First-principles data

* In2CaAs2O7 (R32, rhombohedral): r2SCAN shifted to the HSE06 gap refractive index perpendicular to the c axis at 589 nm 1.87, refractive index along the c axis at 589 nm 1.78
* CaSO4 (anhydrous calcium sulfate) (Pmn2_1, orthorhombic): r2SCAN shifted to the HSE06 gap refractive index for 589 nm light polarised parallel to the a-axis 1.62, b-axis refractive index at 589 nm 1.64, refractive index along the c axis at 589 nm 1.63; vs experiment: CaSO4 (P6222): refractive index 1.548 (at 589 nm, along c, uniaxial form); CaSO4 (γ-anhydrite (soluble anhydrite, hexagonal), P6222): refractive index 1.5 (at 589 nm, in the basal plane, varies with preparation method and temperature)
* Sr4N2Se (Cmcm, orthorhombic): r2SCAN shifted to the HSE06 gap refractive index for 589 nm light polarised parallel to the a-axis 2.62, b-axis refractive index at 589 nm 2.89, refractive index along the c axis at 589 nm 3.04
* ZnCdO2 (I-42d, tetragonal): r2SCAN shifted to the HSE06 gap refractive index perpendicular to the c axis at 589 nm 2.24, refractive index along the c axis at 589 nm 2.19
* ZnTa2O6 (zinc tantalate) (P321, trigonal): r2SCAN shifted to the HSE06 gap refractive index perpendicular to the c axis at 589 nm 2.20, refractive index along the c axis at 589 nm 2.30
* RaBe2Si2O7 (Pmn21): r2SCAN shifted to the HSE06 gap refractive index for 589 nm light polarised parallel to the a-axis 1.69, b-axis refractive index at 589 nm 1.70, refractive index along the c axis at 589 nm 1.70
* C9H14Cl2OTi (P2_1, monoclinic): r2SCAN+rVV10 shifted to the HSE06 gap refractive index along the c axis at 589 nm 1.78, b-axis refractive index at 589 nm 1.82, refractive index along a* (λ = 589 nm) 1.82
* C20H24Cd2Cl4N2O4 (P-1, triclinic): r2SCAN+rVV10 shifted to the HSE06 gap real part of the refractive index at 589 nm with the electric field 22° off the a axis 1.66, RI at 589 nm (19° from the c axis) 1.90, refractive index at 589 nm in a direction 46° from the b axis 2.05
* PbClF (Pnma): r2SCAN shifted to the HSE06 gap+SOC refractive index for 589 nm light polarised parallel to the a-axis 2.16, b-axis refractive index at 589 nm 2.17, refractive index along the c axis at 589 nm 2.13; vs experiment: PbClF (matlockite, P4/nmm): refractive index 2.145 (single crystal, at 589.3 nm, in the basal plane, prism method), refractive index 2.006 (single crystal, at 589.3 nm, along c, prism method)
* PuTh3Sr4N8 (R-3m, rhombohedral): r2SCAN shifted to the HSE06 gap refractive index perpendicular to the c axis at 589 nm 2.91, refractive index along the c axis at 589 nm 2.68
* NpPmLi2O6 (R-3, rhombohedral): r2SCAN shifted to the HSE06 gap refractive index perpendicular to the c axis at 589 nm 2.15, refractive index along the c axis at 589 nm 2.13
* LaInOSe2 (Aem2): r2SCAN shifted to the HSE06 gap refractive index for 589 nm light polarised parallel to the a-axis 3.06, b-axis refractive index at 589 nm 2.97, refractive index along the c axis at 589 nm 2.90
* catamarcaite (Cu6GeWS8): r2SCAN shifted to the HSE06 gap refractive index perpendicular to the c axis at 589 nm 3.10, refractive index along the c axis at 589 nm 3.11
* K3Au3Bi2 (R-3m): r2SCAN shifted to the HSE06 gap+SOC refractive index perpendicular to the c axis at 589 nm 4.52, refractive index along the c axis at 589 nm 4.48
* SiSe2 (Cmc21): r2SCAN+rVV10 shifted to the HSE06 gap refractive index for 589 nm light polarised parallel to the a-axis 2.64, b-axis refractive index at 589 nm 2.62, refractive index along the c axis at 589 nm 2.66
* CoBPO6H2 (P3_121, trigonal): r2SCAN+U shifted to the HSE06 gap refractive index perpendicular to the c axis at 589 nm 1.64, refractive index along the c axis at 589 nm 1.67
* UBe2RbCl8 (R-3, rhombohedral): r2SCAN+U shifted to the HSE06 gap refractive index perpendicular to the c axis at 589 nm 1.75, refractive index along the c axis at 589 nm 1.77
* Cu4Bi4S9 (Pnma, orthorhombic): r2SCAN shifted to the HSE06 gap+SOC refractive index for 589 nm light polarised parallel to the a-axis 4.27, b-axis refractive index at 589 nm 4.19, refractive index along the c axis at 589 nm 4.50
* ZnBiF5 (C2/c, monoclinic): r2SCAN shifted to the HSE06 gap RI at 589 nm (4° from the c axis) 1.62, refractive index at 589 nm for light polarized almost perpendicular to the bc plane 1.64, b-axis refractive index at 589 nm 1.64
* KMn3FeO8 (Cm): r2SCAN+U shifted to the HSE06 gap refractive index along the c axis at 589 nm 2.49, refractive index along a* (λ = 589 nm) 2.57, b-axis refractive index at 589 nm 2.67
* GaKSe2 (C2/c, monoclinic): r2SCAN+rVV10 shifted to the HSE06 gap n(589 nm, E ⊥ ab) 2.29, b-axis refractive index at 589 nm 2.35, refractive index for 589 nm light polarised parallel to the a-axis 2.35
* Mn2Ca3O8 (R-3m, rhombohedral): r2SCAN+U shifted to the HSE06 gap refractive index perpendicular to the c axis at 589 nm 2.13, refractive index along the c axis at 589 nm 2.15
* PaPdF6 (P-1, triclinic): r2SCAN+rVV10 shifted to the HSE06 gap real part of the refractive index at 589 nm with the electric field 14° off the a axis 1.87, refractive index at 589 nm in a direction 34° from the b axis 2.07, n (λ = 589 nm, E nearly ⊥ ab) 2.27
* CdBF4Br (C2/m, monoclinic): r2SCAN+rVV10 shifted to the HSE06 gap b-axis refractive index at 589 nm 1.55, refractive index along a* (λ = 589 nm) 1.65, refractive index along the c axis at 589 nm 1.71
* C10H10O2 (P-1, triclinic): r2SCAN+rVV10 shifted to the HSE06 gap refractive index n for 589 nm light polarised nearly perpendicular to (010) 1.56, real part of the refractive index at 589 nm with the electric field 20° off the a axis 1.90, RI at 589 nm (26° from the c axis) 2.52
* Sr2BN2Br (R-3m, rhombohedral): r2SCAN shifted to the HSE06 gap refractive index perpendicular to the c axis at 589 nm 1.84, refractive index along the c axis at 589 nm 1.97
* Ca3SrN2I2 (P3m1, trigonal): r2SCAN shifted to the HSE06 gap refractive index perpendicular to the c axis at 589 nm 2.32, refractive index along the c axis at 589 nm 2.39
* NaSrYH6 (P3): r2SCAN shifted to the HSE06 gap refractive index perpendicular to the c axis at 589 nm 1.99, refractive index along the c axis at 589 nm 2.01
* CoFeF6 (P-1): r2SCAN+U shifted to the HSE06 gap refractive index at 589 nm in a direction 58° from the b axis 1.65, RI at 589 nm (19° from the c axis) 1.68, refractive index at 589 nm in a direction 39° from the b axis 1.69
* BiFeO3 (bismuth iron oxide) (R-3c, rhombohedral): r2SCAN+U shifted to the HSE06 gap refractive index perpendicular to the c axis at 589 nm 2.88, refractive index along the c axis at 589 nm 2.85; vs experiment: BiFeO3 (R3c): refractive index 2.6 (film, at 635 nm, approximate, on quartz, grown at 700 °C, transmission); BiFeO3 (rhombohedral 3m perovskite, R3c): refractive index 2.836 (film, 47 nm, at 800 nm, in the basal plane, spectroscopic ellipsometry)
* IrPm2LiO6 (P2_1/c, monoclinic): r2SCAN shifted to the HSE06 gap RI at 589 nm (55° from the c axis) 2.10, real part of the refractive index at 589 nm with the electric field 22° off the a axis 2.06, b-axis refractive index at 589 nm 2.92
* SrPdP6 (C2/m): r2SCAN shifted to the HSE06 gap real part of the refractive index at 589 nm with the electric field 19° off the a axis 2.66, RI at 589 nm (13° from the c axis) 3.31, b-axis refractive index at 589 nm 3.61